GaAl₂P₃ (I4̄m2, No. 119), +1.6% uniaxial strain parallel to [001] by r²SCAN+D3(BJ) => cell volume per atom 20.4 Å3/atom
wurtzite aluminum nitride, (0001) biaxial strain, ε = -1% by DFT (LDA) => cell volume per atom 10.0 Å3/atom; vs experiment: unstrained AlN (P63mc): volume 10.43 Å³/atom (diffraction)
BN (Fmm2) by rev-vdW-DF2 => cell volume per atom 9.0 Å3/atom; vs experiment: BN (F-43m): volume 5.91 Å³/atom (diffraction)
C15 HfNi2 (Fd-3m) by PET-OMAD-S (machine-learned potential) => cell volume per atom 13.3 Å3/atom; vs experiment: volume 13.72 Å³/atom (diffraction)
ZB gallium arsenide, (001) biaxial strain, ε = -1.5% by MS2 => cell volume per atom 22.2 Å3/atom; vs experiment: unstrained GaAs (F-43m): volume 22.59 Å³/atom (diffraction)
B2 PdCu (Pm3̄m, No. 221) by DFT-r2SCAN => cell volume per atom 13.2 Å3/atom; vs experiment: volume 13.34 Å³/atom (diffraction)
Sn₃Si₅ (P4̄3m, No. 215) by DFT-PBEsol => cell volume per atom 25.0 Å3/atom
sphalerite zinc selenide, (001) biaxial strain, ε = +1.6% by PET-MAD-S 1.6 (machine-learned potential) => cell volume per atom 23.1 Å3/atom; vs experiment: unstrained ZnSe (F-43m): volume 22.55 Å³/atom (diffraction)
zinc-blende AlP (F-43m), +2% uniaxial strain along [001] by PET-OMAD-S (machine-learned potential) => cell volume per atom 20.6 Å3/atom
InGaAsP3 (P3m1) by DFT-PBEsol => cell volume per atom 22.4 Å3/atom
rutile GeO2 (P42/mnm), +1.5% biaxial strain in the (001) plane by PET-OMat-S (machine-learned potential) => cell volume per atom 10.0 Å3/atom; vs experiment: unstrained GeO2 (P42/mnm): volume 9.26 Å³/atom (diffraction)
rock salt scandium monosulfide, +0.8% uniaxial strain parallel to [001] by DFT-PBEsol => cell volume per atom 17.1 Å3/atom; vs experiment: unstrained ScS (Fm-3m): volume 17.23 Å³/atom (diffraction)